{"compound": "HfTi3N2 (hafnium titanium nitride)", "space_group": "Imma", "method": "optB88-vdW", "formation energy [eV/atom]": -1.41}
{"compound": "KNaCdTe2", "space_group": "I-4m2", "method": "WC", "volume [Å³/atom]": 32.7}
{"compound": "HfSn3S4Se4", "space_group": "P3m1", "method": "rVV10", "theoretical smallest direct gap [eV]": 0.403}
{"compound": "tetragonal silver gallium sulfide", "system": "uniaxial strain ε = -1.2% along [110]", "measured": "unstrained AgGaS2 (I-42d): volume = 21.30 Å³/atom (diffraction)", "method": "DFT-r2SCAN", "volume [Å³/atom]": 21.4}
{"compound": "Sc2InYN4 (scandium indium yttrium nitride)", "space_group": "P2/m", "method": "DFT-PBEsol", "volume [Å³/atom]": 12.3}
{"compound": "2H-MoTe2", "space_group": "P63/mmc", "system": "at 1 GPa", "measured": "MoTe2 (2H, P63/mmc) at ambient pressure: a = 3.519, c = 13.964 Å (slightly Te-deficient, MoTe2-x with x 0.01 to 0.1); MoTe2 (hexagonal, P63/mmc) at ambient pressure: density = 7.7 g/cm³ (298 K)", "method": "r2SCAN+rVV10", "lattice constant a [Å]": 3.530, "lattice constant c [Å]": 13.96, "density [g/cm³]": 7.739, "mean distance to the nearest neighbour [Å]": 2.718, "shortest distance from Te to its first shell of neighbours [Å]": 2.718, "longest distance from Te to its first shell of neighbours [Å]": 2.718}
{"compound": "Mg3ZnSe3Te", "space_group": "Pm", "method": "DFT-r2SCAN", "lowest optical phonon at the zone centre (negative if imaginary) [cm⁻¹]": 49.61}
{"compound": "YCuSnSeS2", "space_group": "Cc", "method": "BEEF-vdW", "formation energy [eV/atom]": -1.08}
{"compound": "Cr-Ag compound CrAg5", "space_group": "Cmmm", "method": "PET-OMat-S (machine-learned potential)", "formation energy [eV/atom]": 0.17}
{"compound": "Sr-Au-Sn compound SrAu2Sn2", "space_group": "P2_1/m", "method": "DFT-r2SCAN", "density [g/cm³]": 9.486, "mean distance to the nearest neighbour [Å]": 2.864, "lattice constant a [Å]": 4.794, "lattice constant b [Å]": 4.657, "lattice constant c [Å]": 11.28, "β of the conventional cell [°]": 92.00}
{"compound": "Ba-Ca-Pd-Cd compound BaCaPdCd", "space_group": "R3m", "method": "DFT-HSE06", "density of states within about 0.2 eV of the Fermi level [states/eV per atom]": 0.574, "mean Fermi velocity [10⁵ m/s]": 4.726, "elastic constant C11 [GPa]": 36.48, "elastic constant C12 [GPa]": 37.08, "elastic constant C13 [GPa]": 14.28, "elastic constant C33 [GPa]": 26.10}
{"compound": "Zr-W compound Zr3W2", "space_group": "I4/mmm", "method": "AM05", "density of states within about 0.2 eV of the Fermi level [states/eV per atom]": 1.490}